First-principles data

Mg1 Sb2 Si1 [Pna21] by MACE-MPA-0 (machine-learned potential) → heat of formation -0.04 eV/atom
NiAs-type barium oxide by PBEsol → volume per atom 19.9 Å³ per atom
GaAl2N3 [I-4m2], -3% biaxial strain in the (001) plane by MS2 → calculated VBM–CBM gap 3.33 eV; vs experiment: GaAl2N3 (alloy, P63mc): band gap 4.87 eV (film, optical transmittance and reflectance)
Ca1 I6 K2 Mg1 [Pm] by rVV10 → isotropic aggregate V_S 1.227 km s⁻¹, Debye characteristic temperature from elastic data 120.8 K
Ge1 Mo1 [P4/nmm] by PBEsol → volume per atom 14.9 Å³ per atom
ordered In0.5Al2.5N2As [R3], (0001) plane strained biaxially by +2.4% by GW (G₀W₀@r2SCAN) → calculated lowest direct bandgap 2.472 eV
phosphonium bromide [P4/nmm] by r2SCAN+D3(BJ) (remark: without LO-TO splitting) → top zone-centre optical mode 2474 cm^-1
P2 V1 W1 [Imm2] by TM → heat of formation -0.70 eV/atom